- monoclinic HfSSe (C2/m, monoclinic), freestanding sheet, 2 layers: HSE06@PBE calculated band gap 1.63 eV
- monoclinic ordered Sn0.4Ge0.6Se0.4Te0.4S0.2 (Cm, monoclinic): HSE06 calculated band gap 0.63 eV
- ZrSi2N4 (P21/m): r2SCAN calculated band gap 2.28 eV
- ScSbSeTe2, freestanding sheet: WC calculated band gap 0.93 eV
- tetragonal ordered HfSn0.5Si0.5O4 (I-4m2, tetragonal): HSE06@PBE calculated band gap 5.13 eV
- cubic In(001) surface (Im-3m, cubic), 17.1 Å film: PBE calculated band gap 0.00 eV [lab value: bulk In (I4/mmm): band gap 0 eV (a metal, no gap)]
- 3R-WS2 (R3m), sheet, 4 layers: PBE+D3(BJ) calculated band gap 1.04 eV [lab value: WS2 (R3m): optical gap 2.12 eV (nanostructure, 1 layer, 12 K, reflection contrast)]
- monoclinic TaWS4 (Cm, monoclinic), freestanding sheet, 2 layers: vdW-DF-cx calculated band gap 0.00 eV
- monoclinic ordered Al0.25In0.5Ga0.25Te0.25Se0.75 (Cm, monoclinic): HSEsol calculated band gap 1.28 eV
- IrCuGe2 (Pnnm), (010) surface, 9.8 Å film: PBEsol calculated band gap 0.00 eV
- tetragonal ordered InTe0.5Se0.5(110) surface (P4/mmm, tetragonal), 15.3 Å film: r2SCAN calculated band gap 0.00 eV
- orthorhombic Sb2NbAsO10 (Amm2, orthorhombic): PBE calculated band gap 1.27 eV
- rhombohedral ordered In0.4Ga0.2Al0.4P (R3m, rhombohedral): HSE06 calculated band gap 1.94 eV
- hexagonal AlI3O9 (P6_3, hexagonal): PBEsol calculated band gap 3.14 eV
- wurtzite CdSe (P63mc), (10-10) surface, 11.2 Å film: HSE06@PBE calculated band gap 1.94 eV [lab value: bulk CdSe (hexagonal, P63mc): band gap 1.74 eV]
- trigonal Be3Zn3Se3Te2S (P31m, trigonal): HSE06@PBE calculated band gap 2.90 eV